We ran BEEF-vdW on Ir3Ga2Al (P4/mmm) (remark: doubtful: the average over energy may be far from the value at the Fermi level itself, and can even change the other way) and found that its density of states within about 0.4 eV of the Fermi energy is 0.405 states/eV per atom.
We ran r²SCAN on copper replacing silver in tetragonal La-Y-Ag compound LaY4Ag (P4/mmm) (1 in 4) and found that its density of states within about 0.4 eV of the Fermi energy is 1.389 states/eV per atom.
We ran GGA-PBEsol on copper replacing magnesium (12-fold site) in anticotunnite dimagnesium silicide (1 in 16) and found that its density of states within about 0.4 eV of the Fermi energy is 0.257 states/eV per atom.
When hexagonal Sr-Ca-Cu-Al compound SrCaCu4Al6 (P6/mmm) is calculated with HSEsol (remark: doubtful), the density of states within about 0.4 eV of the Fermi energy is 0.222 states/eV per atom.
When a neutral sulfur vacancy (site 1 of 4) in orthorhombic TaNb2MoS8 (tantalum niobium molybdenum sulfide) (Pmm2) (24-atom cell) is calculated with rVV10 (remark: doubtful: the average over energy may be far from the value at the Fermi level itself, and can even change the other way), the density of states within about 0.4 eV of the Fermi energy is 0.580 states/eV per atom.
When Si substituting for Pd in TaPd2 (Immm) (1 in 18) is calculated with GGA-PBEsol, the density of states within about 0.4 eV of the Fermi energy is 0.533 states/eV per atom.
When monoclinic Au-Ag-In compound Au2Ag8In (C2/m) is calculated with r²SCAN, the density of states within about 0.4 eV of the Fermi energy is 0.258 states/eV per atom.
When cadmium replacing cobalt (14-fold site) in cubic tetracobalt nitride (Pm-3m) (3.12% Cd) is calculated with r²SCAN, the density of states within about 0.4 eV of the Fermi energy is 0.764 states/eV per atom, the degree of spin polarisation around E_F is -75.24 %, the total spin magnetic moment of the cell is 51.57 μB and the maximum spin magnetic moment on a single atom is 2.164 μB.
When orthorhombic tantalum monoarsenide (Cmcm) is calculated with MS-B86bl, the density of states within about 0.4 eV of the Fermi energy is 0.469 states/eV per atom.
We ran GGA-PBEsol on indium replacing bismuth in hexagonal La-Ni-Bi compound LaNiBi (P63/mmc) (1 in 12) and found that its density of states within about 0.4 eV of the Fermi energy is 0.625 states/eV per atom.
We ran r²SCAN on a neutral Rh-on-Ga antisite in Rh3PtGa2 (P2/m) (24-atom cell) and found that its density of states within about 0.4 eV of the Fermi energy is 0.809 states/eV per atom.
We ran optPBE-vdW on V5S8 (C2/m) and found that its density of states within about 0.4 eV of the Fermi energy is 0.671 states/eV per atom, its degree of spin polarisation around E_F is 17.90 % and its maximum spin magnetic moment on a single atom is 1.470 μB. When it is measured, the ordered moment is 1.5 μB (for V, neutron diffraction).
When Zr substituting for Ca in CaCuO2 (P4/mmm) (1 in 8) is calculated with vdW-DF-cx, the density of states within about 0.4 eV of the Fermi energy is 0.160 states/eV per atom.
We ran HSE on a neutral Ti interstitial in Cs2NaTiF6 (Fm-3m) (30-atom cell) and found that its density of states within about 0.4 eV of the Fermi energy is 0.046 states/eV per atom, its degree of spin polarisation around E_F is 62.36 %, its total spin magnetic moment of the cell is 3 μB and its maximum spin magnetic moment on a single atom is 0.770 μB.
When a neutral palladium antisite on the platinum site (12-fold site) in orthorhombic Pt-Pd-Al compound Pt2PdAl (Fmmm) (32-atom cell) is calculated with r2SCAN+rVV10+SOC, the density of states within about 0.4 eV of the Fermi energy is 0.537 states/eV per atom.
When tetragonal Ta4CoP (tantalum cobalt phosphide) (P4/mcc) is calculated with r2SCAN+rVV10, the density of states within about 0.4 eV of the Fermi energy is 0.640 states/eV per atom.
When cubic LaNb26C27 (lanthanum niobium carbide) (Fm-3m) is calculated with r2SCAN+D3(BJ)-ATM+SOC, the density of states within about 0.4 eV of the Fermi energy is 0.356 states/eV per atom.
When Mn2FeSn (F-43m) is calculated with GGA-PBEsol (remark: doubtful), the density of states within about 0.4 eV of the Fermi energy is 0.728 states/eV per atom, the degree of spin polarisation around E_F is 56.07 % and the maximum spin magnetic moment on a single atom is 2.835 μB.
When tetragonal ordered Sr0.75Ca0.25Ag (P4/mmm) is calculated with SOGGA, the density of states within about 0.4 eV of the Fermi energy is 0.698 states/eV per atom.
When antimony replacing nickel in trigonal Ni-In compound Ni2In3 (P-3m1) (1 in 12) is calculated with AM05, the density of states within about 0.4 eV of the Fermi energy is 0.319 states/eV per atom.
We ran SOGGA on indium replacing zinc (next to 4 Al and 8 Pt) in monoclinic Pt-Zn-Al compound Pt4Zn3Al (C2/m) (1 in 12) (remark: doubtful) and found that its density of states within about 0.4 eV of the Fermi energy is 0.189 states/eV per atom.
When triclinic Al3BNAs3 (P1) is calculated with GGA-PBEsol (remark: doubtful: it relaxed to a cell whose proportions differ from the given one's by over 8%), the density of states within about 0.4 eV of the Fermi energy is 0.106 states/eV per atom.
We ran r2SCAN-L on a neutral zirconium vacancy in rhombohedral ZrNb3C3 (zirconium niobium carbide) (R3m) (28-atom cell) and found that its density of states within about 0.4 eV of the Fermi energy is 0.533 states/eV per atom.
We ran r2SCAN+SOC on beryllium replacing palladium in δ-Al3Pd2 (1 in 18) and found that its density of states within about 0.4 eV of the Fermi energy is 0.217 states/eV per atom.